GeSi9C4 in Cm, +1.5% biaxial strain in the (100) plane, other dimensions held by optB88-vdW → electronic DOS in a window of about ±0.4 eV centered on the Fermi energy 0.070 states/eV per atom
TiWMo2Si8 in I-4m2 by SCAN (remark: doubtful: the average over energy may be far from the value at the Fermi level itself, and can even change the other way) → electronic DOS in a window of about ±0.4 eV centered on the Fermi energy 0.294 states/eV per atom
Al$_8$C$_3$Si$_3$ in #8, +1% biaxial strain parallel to (001) by PBEsol → electronic DOS in a window of about ±0.4 eV centered on the Fermi energy 0.209 states/eV per atom, E$_{strain}$ 1.328 meV/atom, ⟨σ$_∥$⟩ (tension positive) 1.586 GPa
NbW2MoS8 in P3m1, at 4 GPa by GFN1-xTB (tight binding) → electronic DOS in a window of about ±0.4 eV centered on the Fermi energy 0.257 states/eV per atom
InBNAs in #156, in the GaBNAs lattice by LAK → electronic DOS in a window of about ±0.4 eV centered on the Fermi energy 0.232 states/eV per atom
ordered Sn$_{0.25}$Ge$_{0.25}$Si$_{0.5}$Se$_2$ in #143 by PBE → electronic DOS in a window of about ±0.4 eV centered on the Fermi energy 0.332 states/eV per atom
TaMo$_3$S$_8$ in #187 by PBE+D3(BJ) → electronic DOS in a window of about ±0.4 eV centered on the Fermi energy 0.174 states/eV per atom
CrPt$_2$B$_3$ in #38, in the CrNi$_2$B$_3$ lattice by WC → electronic DOS in a window of about ±0.4 eV centered on the Fermi energy 0.442 states/eV per atom
CuZn$_2$O$_3$ in #146, under 5 GPa by LAK (remark: doubtful) → electronic DOS in a window of about ±0.4 eV centered on the Fermi energy 0.255 states/eV per atom, spin polarisation near the Fermi level -90.82 %
V2WMoTe8 in P-6m2 by rev-vdW-DF2 → electronic DOS in a window of about ±0.4 eV centered on the Fermi energy 0.368 states/eV per atom, spin polarisation near the Fermi level -17.85 %, largest atomic spin magnetic moment 0.849 μ_B
NbMo$_3$S$_7$Se in #156 by PBE+D3(BJ) (remark: doubtful) → electronic DOS in a window of about ±0.4 eV centered on the Fermi energy 0.189 states/eV per atom
L10 PtFe in P4/mmm by PW91 → electronic DOS in a window of about ±0.4 eV centered on the Fermi energy 1.032 states/eV per atom, largest atomic spin magnetic moment 3.062 μ_B [lab value: ordered moment = 2.8 μB (for Fe, by neutron diffraction, on a bulk sample)]
TaW2MoS8 in Pmm2, +2.4% uniaxial strain along [100] by GFN1-xTB (tight binding) → electronic DOS in a window of about ±0.4 eV centered on the Fermi energy 0.288 states/eV per atom, E$_{strain}$ 4.933 meV/atom, σ$_{uniaxial}$ (tensile > 0) 3.612 GPa
Fe$_5$Pt$_3$Ni$_4$ in #6 by optB88-vdW → electronic DOS in a window of about ±0.4 eV centered on the Fermi energy 0.964 states/eV per atom, spin polarisation near the Fermi level -38.14 %, largest atomic spin magnetic moment 2.835 μ_B
Zr2Pt3S2Se8 in P-3m1 by PBE+D3(BJ) → electronic DOS in a window of about ±0.4 eV centered on the Fermi energy 0.193 states/eV per atom
GeSn6C7 in R3m by optB88-vdW → electronic DOS in a window of about ±0.4 eV centered on the Fermi energy 0.219 states/eV per atom